DFT results

[HSEsol] GaScO3 (R3c), keeping the GaAlO3 lattice: calculated Eg (direct) = 7.323 eV
[PBE] GeSi11 (Cm): calculated Eg (direct) = 0.642 eV
[HSE06] ordered Hf0.25Zr0.75O2 (Immm), keeping the HfTi3O8 lattice: calculated Eg (direct) = 5.582 eV
[GW (G0W0 from PBE)] Tl3AsS3 (R3m), under +4.5% shear between [0001] and [11-20]: calculated Eg (direct) = 1.270 eV
[PBE0@PBE] BeF2 (P6222): calculated Eg (direct) = 11.22 eV
[PBE0@PBE] anatase hafnium oxide: calculated Eg (direct) = 7.240 eV [measured: HfO2 (monoclinic, P21/c): smallest direct gap = 5.61 eV (powder, 300 K, diffuse reflectance)]
[PBEsol] WSeTe, isolated sheet: calculated Eg (direct) = 1.349 eV
[PBE] SiO2 (C2/c), -0.75% biaxial strain in the (001) plane: calculated Eg (direct) = 5.590 eV [measured: unstrained SiO2 (P42/mnm): optical gap = 8.75 eV (single crystal, 290 K, optical absorption threshold)]
[HSE06] Zr3Si3N8 (P-6), keeping the Ti3Si3N8 lattice: calculated Eg (direct) = 2.324 eV
[GW (G0W0 from PBEsol)] wurtzite ZnO (P63mc): calculated Eg (direct) = 2.095 eV [measured: band gap = 3.37 eV (wurtzite)]
[r2SCAN+D3(BJ)-ATM] La4N2Se3 (Pnnm): calculated Eg (direct) = 1.743 eV
[HSEsol] InGaPAs (P3m1): calculated Eg (direct) = 1.218 eV